MACE-MPA-0 (machine-learned potential) run on RhPtAg [P2/m], (1,1) superlattice finished: enthalpy of formation = 0.08 eV atom⁻¹
LDA run on Ti₄GeC₂P [P6̄m2] (remark: doubtful: it includes the strain energy of another functional's geometry) finished: enthalpy of formation = -1.01 eV atom⁻¹
RPA@r2SCAN run on BaGaBi [P3m1] finished: enthalpy of formation = -0.71 eV atom⁻¹
HSE06 run on TiNbIr₂SiGe [P6̄m2], (2,2) superlattice (remark: doubtful: it includes the strain energy of another functional's geometry) finished: enthalpy of formation = -0.86 eV atom⁻¹
PBEsol run on Mg₂Au₄AlGa [P3̄m1], (1,1) superlattice finished: enthalpy of formation = -0.51 eV atom⁻¹
LDA run on PtCu₃ [I4/mmm] (remark: doubtful: it includes the strain energy of another functional's geometry) finished: enthalpy of formation = -0.11 eV atom⁻¹ [measured: PtCu3 (Pm-3m): formation enthalpy = -43.2 kJ/mol]
HSE06 run on TlKCdO2 [I4mm] finished: enthalpy of formation = -0.76 eV atom⁻¹
PBEsol run on PtAu₃ [R3̄m] finished: enthalpy of formation = 0.01 eV atom⁻¹